Q: What does SCAN give for Mn6BSi2 in P-62m (no spin)?
A: The volume is 10.0 Å³ per atom.

Task: estimate the PET-OMat-S (machine-learned potential) result for InAl5As5Sb in Cm.
Answer: volume 25.5 Å³ per atom

Task: estimate the DFT-r2SCAN result for MnRh2Cd4 in P4/mmm.
Answer: lattice constant a 4.449 Å, lattice constant c 6.564 Å, density 9.080 g/cm³ and mean distance to the nearest neighbour 2.737 Å

Task: estimate the rSCAN result for Cd2As2O7 in P-1.
Answer: onset of strong absorption (10 per μm) 4.405 eV, reflectance at 589 nm 9.636 %, refractive index at 589 nm 1.900, extinction coefficient at 589 nm 0.000, refractive index at 193 nm 1.918 and extinction coefficient at 193 nm 0.613

Task: estimate the HSE06+D3(BJ) result for C34H28N4 in C2/m (at 1.5 GPa).
Answer: lowest optical phonon at the zone centre (negative if imaginary) 34.01 cm⁻¹

Task: estimate the MEAM (force field) result for W4Ni in I4/m (remark: doubtful: it relaxed to a cell whose proportions differ from the given one's by over 8%).
Answer: volume 14.8 Å³ per atom

Task: estimate the rVV10 result for C3H3BrN2O3 in P21/m.
Answer: bulk modulus 14 GPa

Task: estimate the r2SCAN+D3(BJ) result for PdNS2F6 in Cmmm.
Answer: density 3.469 g/cm³, mean distance to the nearest neighbour 1.779 Å, lattice constant a 7.098 Å, lattice constant b 7.557 Å, lattice constant c 5.328 Å and mean distance from the S site to its first shell of neighbours 1.484 Å

Q: What does r2SCAN+rVV10 give for Mo5Ru3Ni2 in Cm (at 10 GPa)?
A: The volume is 13.4 Å³ per atom.

Task: estimate the GW (G0W0@HSE06) result for Bi2Si3O9 in P63/m (at 4 GPa).
Answer: theoretical smallest direct gap 5.965 eV

Task: estimate the MS-PBEl result for ReCoGe in P-62m (on the lattice of MnCoGe).
Answer: theoretical band gap 0.00 eV

Q: What does DFT-HSE06 give for baddeleyite-type TaNO (at 15 GPa)?
A: The theoretical band gap is 3.11 eV.
When TaNO (P21/c) at ambient pressure is measured, the band gap is 2.4 eV (powder, diffuse reflectance).

Task: estimate the DFT-r2SCAN result for Rb3Cs3Cd6AsP5 in P31m (-0.75% uniaxial strain along [1-100]).
Answer: volume 31.7 Å³ per atom

Task: estimate the SCAN result for CsCrTe2 in R3m (at 1.5 GPa).
Answer: largest spin moment on one atom 3.027 μB

Task: estimate the vdW-DF2 result for FePtZnCu in I-4m2.
Answer: energy of formation -0.12 eV per atom

Task: estimate the DFT-PBEsol result for Ca5BiPO2 in Cm.
Answer: theoretical band gap 1.43 eV

Q: What does HSE06+D3 give for C22H8S6 in P-1 (at 0.5 GPa)?
A: The theoretical band gap is 1.50 eV.

Q: What does DFT (LDA) give for NaCaLuF6 in P3?
A: The theoretical band gap is 6.91 eV.

Task: estimate the PET-MAD-S 1.6 (machine-learned potential) result for Sc2AuIn3 in P3m1.
Answer: lowest optical phonon at the zone centre (negative if imaginary) 64.46 cm⁻¹

Task: estimate the DFT-r2SCAN result for SrLiP in P63/mmc.
Answer: volume 22.2 Å³ per atom

Task: estimate the DFT-PBEsol result for VSnPtTe6 in Cm.
Answer: energy of formation -0.25 eV per atom

Q: What does DFT-HSE06 give for Sc3InGa2Al4As10 in C2?
A: The volume is 25.0 Å³ per atom.

Task: estimate the DFT (LDA) result for Ag3P11 in Cm (at 4.5 GPa).
Answer: mean electron mass 0.45 electron masses

Task: estimate the DFT-r2SCAN result for 6H-Ba4Ta2O9 in P63/m (at 4 GPa).
Answer: volume 17.0 Å³ per atom
In the lab, Ba4Ta2O9 (P63/m) at ambient pressure shows a volume of 17.83 Å³/atom (diffraction).

Q: What does DFT-HSE06 give for Na2AlH5 in P4/mmm?
A: The theoretical smallest direct gap is 3.273 eV and the hole mass (harmonic mean over directions) is 0.895 m_e.

Q: What does MACE-MPA-0 (machine-learned potential) give for LaYP2 in R-3m?
A: The energy of formation is -1.61 eV per atom.

Q: What does r2SCAN+rVV10 give for Hf4CO in I41md?
A: The theoretical band gap is 0.00 eV.

Q: What does evGW0@r2SCAN give for Ga2B4As3Sb3 in P3m1?
A: The theoretical smallest direct gap is 0.993 eV.

Task: estimate the HSE12 result for Hf2Ti2Hg2AlGa in Pmm2.
Answer: theoretical band gap 0.00 eV

Task: estimate the DFT-r2SCAN result for NiB2SiO6 in R-3.
Answer: net moment 0.20 μB per atom

Q: What does BEEF-vdW give for Cu3IrIn8 in Pm-3m?
A: The volume is 22.7 Å³ per atom.

Task: estimate the GAM result for Ti4N in Cmce.
Answer: theoretical band gap 0.00 eV